rhombohedral Sc4InN5 (R-3m), -1.5% uniaxial deformation along [11-20]
functional: r²SCAN
harmonic average of the effective mass of holes over crystal directions: 0.407 m0
strain energy per atom: 3.503 meV/atom
uniaxial normal stress (compression negative): -6.030 GPa

LaYO3 (P3m1)
functional: r²SCAN
G_Hill: 37.78 GPa
VRH-averaged elastic modulus E: 103.5 GPa
second-order elastic constant C11: 222.4 GPa
second-order elastic constant C12: 143.4 GPa
second-order elastic constant C13: 89.12 GPa

tetragonal In3GaTe4 (I-42m)
functional: GGA-PBEsol
average volume per atom: 29.5 A^3/atom

Al6N5P (P-6m2)
functional: PBE+D3(BJ)
calculated Eg (direct): 1.462 eV

tetragonal InLiO (P4/mmm)
functional: DFT-LDA
remark: doubtful: it includes the strain energy of another functional's geometry
formation energy per atom: -1.33 eV/atom

Nb7Co6 (R-3m), +1.5% biaxial strain in the (0001) plane
functional: GGA-PBEsol
mean density of states in a window of roughly ±0.4 eV centred on EF: 1.127 states/eV per atom

cubic Na2O (Pn-3m)
functional: DFT-LDA
average volume per atom: 19.9 A^3/atom
measured: Na2O (Fm-3m): volume = 14.25 Å³/atom (diffraction)

trigonal In2GaAlP4 (P3m1), P3m1 configuration, 30% heteroatomic pairs
functional: GFN1-xTB (tight binding)
energy relative to the P3m1 ordering with 20% unlike pairs: -21.68 meV/atom

orthorhombic YSc2Ga2N5 (Imm2)
functional: GGA-PBEsol
remark: doubtful: it includes the strain energy of another functional's geometry
formation energy per atom: -1.16 eV/atom

tetragonal InGaAl2N4 (I-4), under 10 GPa pressure
functional: GW (G₀W₀@PBE)
calculated Eg (direct): 3.653 eV

rhombohedral CsBe2BO3F2 (R32)
functional: r²SCAN+D3(BJ)
remark: doubtful
harmonic average of the effective mass of holes over crystal directions: 2.585 m0

orthorhombic GeSiO4 (Cmmm), +3% [010] uniaxial strain, lateral dimensions fixed
functional: GW (G₀W₀@PBEsol)
calculated Eg (direct): 4.639 eV

YScTe2 (R-3m)
functional: SevenNet-0 (machine-learned potential)
G_Hill: 20.71 GPa
VRH-averaged elastic modulus E: 55.56 GPa
second-order elastic constant C11: 92.42 GPa
second-order elastic constant C12: 34.78 GPa
second-order elastic constant C13: 52.35 GPa
second-order elastic constant C33: 63.81 GPa

trigonal TiSnS3Se (P3m1)
functional: GGA-PBEsol
calculated energy band gap: 0.16 eV

monoclinic Hf3Ti2N5 (C2/m)
functional: GGA-PBE
a-axis length: 10.42 Å
cell parameter along the b axis: 3.149 Å
unit-cell edge length c: 7.697 Å
volumetric mass density: 10.59 g/cm3
average nearest-neighbor distance: 2.184 Å
lattice parameter β (conventional cell): 119.4 °

trigonal GaAl2As2Sb (P3m1), in the GaAl2P2Sb lattice
functional: PET-OMat-S (machine-learned potential)
G_Hill: 32.84 GPa
VRH-averaged elastic modulus E: 86.73 GPa
second-order elastic constant C11: 129.2 GPa
second-order elastic constant C12: 56.46 GPa
second-order elastic constant C13: 51.27 GPa
second-order elastic constant C33: 148.5 GPa

Hf2ZrS3Se3, 2D sheet, +2% uniaxial strain along the shortest lattice vector
functional: HSE06@PBE
calculated Eg (direct): 1.883 eV

NiZnSn2 (P-3m1), at 7.5 GPa
functional: GGA-PBEsol
mean density of states in a window of roughly ±0.2 eV centred on EF: 0.347 states/eV per atom
average vF: 9.527 10⁵ m/s

monoclinic H2CdGeO4 (Pm)
functional: GGA-PBEsol
static k value: 15.6

CaMnBi2 (P4/nmm)
functional: GGA-PBEsol
average volume per atom: 26.0 A^3/atom
measured: volume = 28.05 Å³/atom (diffraction)

monoclinic Zr5WN6 (C2/m)
functional: MACE-MPA-0 (machine-learned potential)
G_Hill: 108.8 GPa
VRH-averaged elastic modulus E: 286.7 GPa
Voigt-Reuss-Hill Poisson ratio ν_VRH: 0.318
longitudinal wave speed cL in a polycrystal: 6.947 km/s
shear sound speed (polycrystalline): 3.590 km/s
Debye temperature from elastic constants: 524.6 K

cubic RbPbBr3 (Pm-3m), under 2 GPa pressure
functional: DFT-LDA
softest optical mode frequency at q = 0 (negative if unstable): -34.11 cm-1

tetragonal La2IrIn8 (P4/mmm), biaxial ε∥ = +3.6%, (001) plane
functional: vdW-DF-cx
average volume per atom: 25.6 A^3/atom
measured: unstrained La2IrIn8 (P4/mmm): volume = 24.79 Å³/atom (293 K, diffraction)

trigonal Ge2Ga2Se5 (P-3m1)
functional: GGA-PBEsol
mean density of states in a window of roughly ±0.2 eV centred on EF: 0.188 states/eV per atom